DFT results

- rhombohedral magnesium zinc oxide MgZnO$_2$ (R$\bar{3}$m, no. 166): DFT (PBEsol) volume 9.5 Å³ per atom
- trigonal MoTi$_3$S$_7$Se (P3m1, no. 156), under uniaxial strain of +3.6% in the [11$\bar{2}$0] direction: PBE+D3(BJ) volume 18.6 Å³ per atom
- HfTiMo2Si8 (Pm), -0.8% biaxial strain in the (100) plane: DFT (PBEsol) volume 14.3 Å³ per atom
- hexagonal tantalum niobium tungsten selenide TaNbW$_2$Se$_8$ (P$\bar{6}$m2, no. 187): PBE+D3(BJ) volume 20.6 Å³ per atom
- orthorhombic Zr-W-Mo compound ZrWMo (Imma, no. 74), ε$_{biax}$ = +0.5% in the (001) plane: MACE-MPA-0 (machine-learned potential) volume 18.6 Å³ per atom
- trigonal Ni-Cu-Al compound NiCu$_2$Al$_6$ (P$\bar{3}$m1, no. 164): PET-OMat-S (machine-learned potential) volume 15.8 Å³ per atom
- orthorhombic hafnium oxide (Pca2$_1$, no. 29), under uniaxial strain of +1% in the [100] direction: DFT (PBE) volume 11.3 Å³ per atom [experimental value: unstrained HfO2 (P21/c): volume = 11.53 Å³/atom (diffraction)]
- orthorhombic chromium boride Cr$_3$B$_4$ (Immm, no. 71), ε$_{biax}$ = +1.5% in the (100) plane: optB86b-vdW volume 8.1 Å³ per atom [experimental value: unstrained Cr3B4 (Immm): volume = 8.20 Å³/atom (diffraction)]